1. orthorhombic titanium oxide (Ti6O) in Cmmm: revTPSS volume 14.8 Å^3/atom; vs lab value: Ti6O (P-31m): volume = 15.43 Å³/atom (diffraction)
2. hexagonal Sr2Au2PAs in P-6m2: vdW-DF-C09 volume 23.5 Å^3/atom
3. Hg2SiSe3S in P1: r2SCAN volume 25.8 Å^3/atom
4. rhombohedral LiYSSe in R3m: MACE-MPA-0 (machine-learned potential) volume 21.9 Å^3/atom
5. Mg6La4CuAg in Fmm2: AM05 volume 25.6 Å^3/atom
6. V3Ni in Pm-3n: r2SCAN volume 12.5 Å^3/atom
7. tetragonal TaAsO5 in P4/nmm: PBEsol volume 12.8 Å^3/atom
8. Te4As3PI4 in P3m1, +1.6% uniaxial strain along [1-100]: rVV10 volume 32.6 Å^3/atom